Simulation summary

[rev-vdW-DF2] ordered Mg0.5Zn0.5GeAs2 in I-4, in the MgZnSi2As4 lattice: calculated electronic band gap = 0.37 eV
[GGA-PBEsol] AlSc2N3 in C2/m, [010], [100] shear strain component = +1.5%: calculated electronic band gap = 0.25 eV
[HSE] In4ZnPd in P4/mmm: calculated electronic band gap = 0.00 eV
[BLYP+D3] LuFCl2 in C2/c, pressurized to 16 GPa: calculated electronic band gap = 4.50 eV
[TPSSh] GaAlIn4As4Sb2 in P1: calculated electronic band gap = 0.39 eV
[HSE] Sc2Sr2O5 in C2/m, pressurized to 2.5 GPa: calculated electronic band gap = 4.92 eV
[r2SCAN+D3(BJ)] diamond-cubic Ge in Fd-3m: calculated electronic band gap = 0.46 eV
[HSE12s] rutile ruthenium dioxide, [110], [001] shear strain component = +1.8%: calculated electronic band gap = 0.00 eV [observed: unstrained RuO2 (P42/mnm): band gap 0 eV (a metal, no gap)]
[HSE] wurtzite boron phosphide, uniaxial strain ε = -3.6% along [0001]: calculated electronic band gap = 1.75 eV [observed: unstrained BP (zinc blende, F-43m): band gap 2.0 eV]
[BLYP] chalcopyrite magnesium silicon phosphide, under uniaxial strain of +2% in the [110] direction, other dimensions fixed: calculated electronic band gap = 1.72 eV [observed: unstrained MgSiP2 (I-42d): band gap 2.2 eV]
[SCAN+rVV10] Al2BAs3 in I-4m2, (001) in-plane biaxial strain of -1.5%: calculated electronic band gap = 1.03 eV
[HSE] TaGe in I41/amd: calculated electronic band gap = 0.00 eV